1. Nb7Si (I4/mmm): LDA density of states within about 0.2 eV of the Fermi energy 1.010 states/eV per atom
2. O8 Sn3 Ti1 (#71), -2% (001) biaxial strain: GGA-PBEsol hole effective mass (harmonic mean over directions) 1.492 m0, elastic strain energy 17.16 meV per atom, average in-plane normal stress (+ tensile, − compressive) -11.77 GPa
3. Mo1 O6 W1, ultrathin sheet: LDA (remark: doubtful) ionization potential (IP) 8.28 eV
4. F6 Pt1 Zn1 (#148), in the NiPtF6 lattice: B3LYP computed bandgap energy 4.64 eV
5. TiCoNiCu (Pmmm): HSE density of states within about 0.2 eV of the Fermi energy 0.142 states/eV per atom, polycrystalline shear modulus in the Voigt-Reuss-Hill approximation 91.72 GPa, Hill Young's modulus EH 238.6 GPa, isotropic Poisson ratio (VRH) 0.301, isotropic aggregate VP 6.255 km/s, transverse acoustic velocity vT in polycrystalline form 3.339 km/s
6. ThSi2-type yttrium disilicide (#141), +0.5% (110) biaxial strain: r2SCAN+rVV10 density of states within about 0.2 eV of the Fermi energy 0.402 states/eV per atom
7. Mg4Zn4S7Se (P3m1), -3% biaxial strain in the (10-10) plane: AM05 computed minimum direct band gap 2.115 eV
8. ZrB12 (zirconium dodecaboride) (#225), +2.4% (111) biaxial strain: GGA-PBEsol cell volume per atom 8.0 Å3/atom; vs experimental value: unstrained ZrB12 (Fm-3m): volume 7.81 Å³/atom (140 K, diffraction)